| Crystal | Space group | Case | Method | Computed band gap [eV] | observed |
|---|---|---|---|---|---|
| MgScRhPt | F-43m | - | r2SCAN meta-GGA | 0.00 | - |
| ilmenite-type ZnTiO3 | R-3 | (10-11) surface, 8.4 Å film | HSE06 hybrid DFT | 4.58 | bulk ZnTiO3 (R-3): band gap = 3.1 eV |
| IrSn4 | P4/nbm | (100) face, film 9.5 angstroms in thickness | HSE06 hybrid DFT | 0.00 | bulk IrSn4 (I41/acd): band gap = 0 eV (a metal, no gap) |
| TaV3Te8 | R-3m | two-dimensional crystal, 2-layer | DFT-LDA | 0.00 | - |
| IrSnSe | P2_1/c | (110) face, film 8.6 angstroms in thickness | N12-SX | 0.00 | - |
| Pd2Ni2AgIn5 | P3m1 | - | r2SCAN meta-GGA | 0.00 | - |
| CoSn2 | - | (100) film, about 13 Å thick | HSE12s | 0.00 | - |
| SrTl3 | - | thin (111)-oriented layer, t ≈ 8 Å, outermost Sr atoms replaced with Ca | r2SCAN meta-GGA | 0.00 | - |